Calculated properties

HSE06 gives PbSnF8 in Cmmm a calculated bandgap of 4.22 eV.

GW (G0W0 from r2SCAN) predicts that Ca2BiF in P21/c (start: r²SCAN) has a calculated bandgap of 2.01 eV.

HSE06 gives F6 Pb1 Pt1 in R-3 a calculated bandgap of 3.99 eV.

r2SCAN gives RhCuGa2 in Cmme a calculated bandgap of 0.00 eV.

HSE06 gives Bi1 F6 Y1 in Pmn21 a calculated bandgap of 6.96 eV.

HSE06 gives YBi2O4Br in P4/mmm a calculated bandgap of 2.29 eV.

PBE gives Al1 Ge1 Sr1 in P-6m2 a calculated bandgap of 0.00 eV. When it is measured, the band gap is 0 eV (a metal, no gap).

PBEsol predicts that As2 Ba2 Th1 in P-3m1 has a calculated bandgap of 0.00 eV.

r2SCAN gives Mg2Pt2BiSb in P21/m a calculated bandgap of 0.00 eV.

DD-r2SCANH with spin-orbit coupling predicts that RbVO3 in Pbcm has a calculated bandgap of 6.43 eV. As measured, it has a band gap of 3.1 eV (powder, 295 K, diffuse reflectance).

HSE06 gives C1 I2 Y2 in P-3m1 a calculated bandgap of 1.21 eV.

GW (G0W0 from r2SCAN) predicts that 1T-Sc2CCl2 in P-3m1 has a calculated bandgap of 2.01 eV.

HSE06 gives Cd1 Cs1 Lu1 Te3 in Cmcm a calculated bandgap of 2.18 eV.

HSE06 gives TiSnF6 in R-3 a calculated bandgap of 3.80 eV.

HSE06 gives antifluorite Li2Se in Fm-3m a calculated bandgap of 3.81 eV.

r2SCAN gives Cu1 La2 Si2 in Cmcm a calculated bandgap of 0.00 eV.